Computed values

Within rev-vdW-DF2, a nanosheet of LiAgReI$_6$ (R3) (1L nanosheet) is found to have a largest atomic spin magnetic moment of 2.224 μB.

Within PBEsol, TiGaCl$_6$ (R3) is found to have a largest atomic spin magnetic moment of 0.615 μB.

Within LDA, manganese phosphorus trisulfide (MnPS$_3$) (C2/m) (remark: not the ground state) is found to have a largest atomic spin magnetic moment of 4.399 μB. Experimentally, it has an ordered moment of 4.43 μB (for Mn, by neutron diffraction).

Cs2MnHF5 (I4mm) was studied in PBE, where its largest atomic spin magnetic moment equals 2.970 μB and its mixing enthalpy with respect to Fm$\bar{3}$m Cs$_2$MnF$_6$ and Fm$\bar{3}$m Cs$_2$MnH$_6$ equals -25.45 meV/atom.

Within r2SCAN, the (010) surface plane of LiCoF$_4$ (P2$_1$/c) (9.6 Å thick) (remark: not the ground state) is found to have a largest atomic spin magnetic moment of 3.052 μB.

Barium replacing potassium in perovskite potassium nickel trifluoride (Pm$\bar{3}$m) (25% Ba doping) was studied in PBEsol, where its largest atomic spin magnetic moment equals 1.543 μB.

A neutral lithium vacancy (6-fold site) in alpha-lithium nitride (32 atoms/cell) was studied in r2SCAN, where its largest atomic spin magnetic moment equals 0.322 μB.

The (001) surface of marcasite FeTe2 (Pnnm) (7.7 Å film) was studied in HSE06, where its largest atomic spin magnetic moment equals 2.365 μB.

Within PBEsol, Sr$_2$CrO$_4$Cl (Pbcm) is found to have a largest atomic spin magnetic moment of 0.700 μB.

Within HSE06+D3(BJ), Ge substituting for Al (site 2 of 2) in Al2B3N5 (R3m) (1 in 8) (remark: doubtful: the pseudopotential, basis or grid may have caused an error) is found to have a largest atomic spin magnetic moment of 0.021 μB.

LaNdH$_6$ (R$\bar{3}$m) was studied in WC, where its largest atomic spin magnetic moment equals 3.170 μB.

Within PBEsol, a neutral hafnium vacancy (site 1 of 2) in Ba$_2$SrHf$_3$O$_9$ (P2/m) (30 atoms/cell) is found to have a largest atomic spin magnetic moment of 0.432 μB.

The (0001) surface plane of MnZn$_3$ (P6$_3$/mmc) (8.7 Å thick) was studied in PBE, where its largest atomic spin magnetic moment equals 3.686 μB.

Within PBE+D4+U, Zn$_{18}$Te$_{17}$Cl (R3m) (remark: doubtful) is found to have a largest atomic spin magnetic moment of 0.000 μB.

Titanium replacing bismuth (site 2 of 2) in a sheet of GeBi$_2$Te$_4$ (1 of 8 replaced) was studied in PBEsol, where its largest atomic spin magnetic moment equals 0.610 μB.

Within PBE, NiPtPdAu (Cm) is found to have a largest atomic spin magnetic moment of 0.786 μB.

CsRbNi$_2$Cl$_6$ (P$\bar{6}$m2) was studied in r2SCAN, where its largest atomic spin magnetic moment equals 1.599 μB and its mixing enthalpy with respect to P63/mmc CsNiCl$_3$ and P63/mmc RbNiCl$_3$ equals 2.431 meV/atom.

Bismuth replacing tin in zinc metastannate (ZnSnO$_3$) (R3c) (1 of 8 replaced) was studied in PBE, where its largest atomic spin magnetic moment equals 0.143 μB.

The (001) surface plane of VCr$_2$O$_6$ (P4$_2$/mnm) (4.3 Å thick) was studied in PBEsol, where its largest atomic spin magnetic moment equals 1.982 μB.

Within r2SCAN, a neutral aluminum vacancy (site 6 of 7) in GaAl$_7$N$_8$ (Cm) (32 atoms/cell) is found to have a largest atomic spin magnetic moment of 0.505 μB.

Within r2SCAN, AgFeC2O6 (R-3) (remark: not the ground state) is found to have a largest atomic spin magnetic moment of 3.974 μB.

Within HSE06, a neutral germanium-on-zinc antisite defect in Cu$_2$ZnGeTe$_4$ (I$\bar{4}$) (40-atom supercell at +0.8% (001) epitaxial strain) is found to have a largest atomic spin magnetic moment of 0.000 μB.

Within LDA, zirconium replacing vanadium in zircon-type lanthanum vanadate (1 of 6 replaced) is found to have a largest atomic spin magnetic moment of 0.143 μB.

Co substituting for Ag in RbAgO (I4/mmm) (1 in 12) was studied in LDA, where its largest atomic spin magnetic moment equals 1.758 μB.

Fe substituting for Ga in zinc-blende GaAs (F-43m) (1 in 16) was studied in r²SCAN+rVV10, where its largest atomic spin magnetic moment equals 3.495 μB.

A nanosheet of MnBi$_2$S$_2$Te$_2$ (R3m) (1L nanosheet) was studied in rev-vdW-DF2, where its largest atomic spin magnetic moment equals 4.203 μB.

Within PBEsol, nitrogen replacing oxygen (next to 2 Ge and 1 Hf) in HfGe$_2$SiO$_8$ (Cmmm) (6.25% N doping) (remark: doubtful) is found to have a largest atomic spin magnetic moment of 0.481 μB.

Antimony replacing molybdenum in WMoS$_3$Se (P3m1) (1 of 4 replaced) was studied in HSEsol, where its largest atomic spin magnetic moment equals 0.253 μB.

The (11$\bar{2}$0) surface plane of copper chromium disulfide (CuCrS$_2$) (R3m) (3.5 Å thick) was studied in PBEsol, where its largest atomic spin magnetic moment equals 2.832 μB.

Within revTPSS, cobalt replacing iron in full-Heusler TaFe$_2$Al (1 of 16 replaced) is found to have a largest atomic spin magnetic moment of 0.604 μB.

Sb2ScFeO6 (R3m) was studied in WC (remark: not the ground state), where its largest atomic spin magnetic moment equals 3.695 μB.

Within LDA, BaFe$_2$S$_4$ (P6$_3$) is found to have a largest atomic spin magnetic moment of 2.548 μB.